DFT results

Q: What does HISS give for hexagonal niobium(II) sulfide in P-6m2, hexagonal (+1.5% uniaxial strain along [1-100])?
A: The cell volume per atom is 15 Å³/atom.
In the lab, unstrained NbS (P-6m2) shows a volume of 15.55 Å³/atom (diffraction).

Q: What does mBEEF give for tetragonal V<sub>5</sub>Cr<sub>3</sub> in P4/mmm, tetragonal?
A: The D(E) averaged from about 0.2 eV below to about 0.2 eV above E<sub>F</sub> is 1.145 states/eV per atom.

Q: What does r2SCAN meta-GGA give for tetragonal Al<sub>8</sub>Pb in I4/mmm, tetragonal (on the lattice of Al8Ge)?
A: The D(E) averaged from about 0.2 eV below to about 0.2 eV above E<sub>F</sub> is 0.383 states/eV per atom.

Task: estimate the HSE06+D3(BJ) result for trigonal Zr<sub>2</sub>TiS<sub>2</sub>Se<sub>4</sub> in P3m1, trigonal (+1% biaxial strain in the (0001) plane).
Answer: theoretical min. direct gap 0.894 eV